Computed values

crystal & symmetry & system & theory & remark & result & expt. \\
\hline
spinel MnFe2O4 & Fd-3m & on the r2SCAN+U structure & PBEsol with its own U and V & - & spin moment of iron 3.99 Bohr magnetons & ordered moment 3.78 μB (spinel, for Fe, 300 K, octahedral B-site average, about 90% Fe, rest Mn, neutron diffraction) \\
Sr-122 (SrFe₂As₂) & I4/mmm & - & vdW-DF-cx & - & spin moment of iron 1.51 Bohr magnetons & ordered moment 0.94 μB (for Fe) \\
Y3Fe5O12 & Ia-3d & on the r2SCAN+U structure & PBEsol with its own U and V & - & spin moment of iron 3.91 Bohr magnetons & ordered moment 3.75 μB (garnet, for Fe, octahedral (a) site, polarized neutron diffraction) \\
Fe₂LuO₄ & R3̄m & - & HSE06+D3 & D3 may have made this false & spin moment of iron 3.87 Bohr magnetons & - \\
barium hexaferrite (BaFe₁₂O₁₉) & - & - & r²SCAN+rVV10 & - & spin moment of iron 3.81 Bohr magnetons; spin moment of oxygen 0.42 Bohr magnetons & ordered moment 4.27 μB (single crystal, for Fe, 4 K, single-crystal neutron diffraction) \\
brownmillerite dicalcium ferrite & - & - & B3LYP & - & spin moment of iron 3.88 Bohr magnetons & ordered moment 4.5 μB (for Fe, 4.2 K) \\
strontium hexaferrite (SrFe₁₂O₁₉) & - & - & BLYP & - & spin moment of iron 3.40 Bohr magnetons; spin moment of oxygen 0.39 Bohr magnetons & - \\
Al₂Fe₃Si₃O₁₂ garnet & - & - & LAK & - & spin moment of iron 3.56 Bohr magnetons & - \\